Compound, Symmetry, System, expt., Functional, Calculated band-gap energy [eV]
Pb₃Cd₃SeTe₅, Cm, -, -, DFT (LDA), 0.00
Sc3Co2Zn, P4/mmm, no spin, -, AM05, 0.00
Ge7Se6Te, C2/m, -, -, LAK, 0.18
Cu₂MoSe₄, Ama2, -, -, hybrid DFT (HSE06), 0.00
Ag2In2SnSb, R3m, -, -, DFT (LDA), 0.00
KTaN₂, Fd-3m, -, "KTaN2 (Pbca): band gap 2.5 eV (powder, diffuse reflectance)", r2SCAN+rVV10, 1.80
PbCd₃SeTe₃, R3m, -, -, hybrid DFT (HSE06), 1.67
NbCr₃Al₂C₂, P3m1, -1% biaxial strain in the (0001) plane, -, hybrid DFT (HSE06), 0.00